{"formula": "CoU", "sg": "Pm-3m, cubic", "measured": "CoU (I213): volume = 16.05 Å³/atom (diffraction)", "xc": "DFT-r2SCAN", "volume per atom [Å3/atom]": 18.0}
{"formula": "CsLiO", "sg": "Cmce", "xc": "DFT-HSE06", "computed band gap Eg [eV]": 3.73}
{"formula": "La2O4Pr2Se3", "sg": "Amm2, orthorhombic", "xc": "DFT-HSE06", "density [g cm⁻³]": 6.24, "energy relative to competing phases [meV/atom]": 0}
{"formula": "Fe2Si2Th(001)", "sg": "I4/mmm, tetragonal", "xc": "RPBE", "activation barrier Ea for dissociating gaseous NH3 on the surface, calculated with the RPBE functional [eV]": 0.29, "RPBE energy barrier for NH3 dissociation from the molecularly adsorbed state [eV]": 0.82, "transition-state energy ETS for dissociative adsorption of NH3 with the RPBE functional [eV]": 0.29, "DFT-RPBE adsorption energy Ead of molecularly adsorbed NH3 [eV]": -0.53, "E_ads(dissociated NH3, adjacent fragments, RPBE) [eV]": -0.93}
{"formula": "ThB6", "sg": "Pm-3m", "measured": "formation enthalpy = -66 kcal/mol (cubic, D2_1 type, 298 K)", "xc": "DFT-r2SCAN", "formation energy per atom [eV/atom]": -0.53}
{"formula": "beta-O2Sb", "measured": "O2Sb (phase not stated): optical gap = 2.95 eV (UV spectroscopy)", "xc": "DFT-HSE06", "computed band gap Eg [eV]": 3.51}
{"formula": "Ag3NbS4", "sg": "Pmn2_1, orthorhombic", "xc": "DFT-r2SCAN", "volume per atom [Å3/atom]": 23.4}
{"formula": "PbZnF6", "sg": "R-3", "xc": "DFT-HSE06", "computed band gap Eg [eV]": 4.09}
{"formula": "Hg in a 400 nm thick Ga21In15N36 layer doped to 2 × 10¹⁷ cm⁻³", "xc": "VASP (HSE06 on PBE+U geometries)", "log10 of the nonradiative SRH lifetime [s]": -5.67}
{"formula": "CsGePtRb(100)", "sg": "P2_1/m, monoclinic", "xc": "r²SCAN+rVV10", "surface energy γ [J m-2]": 0.25}
{"formula": "NiSi3Sr", "sg": "I4mm, tetragonal", "xc": "DFT-r2SCAN", "volume per atom [Å3/atom]": 17.0}
{"formula": "HfO8Te3", "sg": "Ia-3, cubic", "xc": "DFT-r2SCAN", "density [g cm⁻³]": 6.25, "energy relative to competing phases [meV/atom]": -29, "atomization energy per atom [eV/atom]": 4.76}
{"formula": "BCl4K", "sg": "P2_1, monoclinic", "xc": "evGW0 from r²SCAN", "minimum direct band gap (evGW0) [eV]": 9.56}
{"formula": "K2InO", "sg": "P-3m1", "xc": "DFT-HSE06", "computed band gap Eg [eV]": 0.00}
{"formula": "CsLiO4Y2", "sg": "P2/m, monoclinic", "xc": "DFT-r2SCAN", "volume per atom [Å3/atom]": 15.8}
{"formula": "H2Na3O4Y", "sg": "R-3m, rhombohedral", "xc": "DFT-r2SCAN", "density [g cm⁻³]": 3.31, "energy relative to competing phases [meV/atom]": 79, "atomization energy per atom [eV/atom]": 4.34}
{"formula": "LaTi3PbBi3", "sg": "Fmmm", "xc": "DFT-r2SCAN", "density [g cm⁻³]": 9.39, "energy relative to competing phases [meV/atom]": 20, "atomization energy per atom [eV/atom]": 3.93, "DOS(EF) [per eV per atom]": 0.55}
{"formula": "Ba3Cu2Ni", "sg": "Cmcm, orthorhombic", "xc": "DFT-r2SCAN", "volume per atom [Å3/atom]": 33.4}
{"formula": "Pt6Tl4B", "sg": "R-3m", "xc": "DFT-r2SCAN", "density [g cm⁻³]": 15.72, "energy relative to competing phases [meV/atom]": 30, "atomization energy per atom [eV/atom]": 4.60, "DOS(EF) [per eV per atom]": 0.31}
{"formula": "As5Si3Ta4", "sg": "P-42m, tetragonal", "xc": "DFT-r2SCAN", "magnetic moment [μ_B/atom]": 0.00}
{"formula": "O2Sc2Se", "sg": "P-3m1, trigonal", "xc": "DFT-r2SCAN", "formation energy per atom [eV/atom]": -3.22}
{"formula": "P2Rb2S6", "sg": "Immm, orthorhombic", "xc": "r²SCAN+rVV10", "formation energy per atom [eV/atom]": -0.82}
{"formula": "SmInO3", "sg": "R-3", "xc": "DFT-PBEsol", "formation energy per atom [eV/atom]": -2.50}
{"formula": "O4Rb2Zn3", "sg": "Iba2, orthorhombic", "xc": "r²SCAN+rVV10", "volume per atom [Å3/atom]": 14.7}
{"formula": "GePrSc(001)", "sg": "I4/mmm, tetragonal", "xc": "DFT-r2SCAN", "surface energy γ [J m-2]": 0.72}
{"formula": "MgPt2Si(10-12)", "sg": "P6_3/mmc, hexagonal", "case": "alternative termination", "xc": "DFT-r2SCAN", "surface energy γ [J m-2]": 1.45}
{"formula": "Mg2O3Zn", "sg": "I4/mmm, tetragonal", "xc": "DFT-r2SCAN", "formation energy per atom [eV/atom]": -2.50}
{"formula": "1.65-µm-thick Al3GaAs4 layer doped at 1 × 10¹⁵ cm⁻³", "xc": "VASP (mBJ)", "breakdown voltage (BV) [V]": 71.8, "electron ionisation threshold energy [eV]": 3.36}
{"formula": "AgHfPd(001)", "sg": "I4mm, tetragonal", "xc": "DFT-r2SCAN", "surface energy γ [J m-2]": 1.80}
{"formula": "diamond (C) containing 10^17.4 B atoms/cm³ after growth at 975 °C", "xc": "Our DFT code (r²SCAN)", "remark": "in holes, at the solubility limit", "log10 doping limit (cm⁻³)": 17.76}
{"formula": "In(OH)3", "sg": "Cc", "xc": "DFT-r2SCAN", "energy relative to competing phases [meV/atom]": 20}
{"formula": "AlBaHSn", "sg": "P3m1, trigonal", "xc": "r²SCAN+rVV10", "density [g cm⁻³]": 4.89, "energy relative to competing phases [meV/atom]": -93, "atomization energy per atom [eV/atom]": 3.58}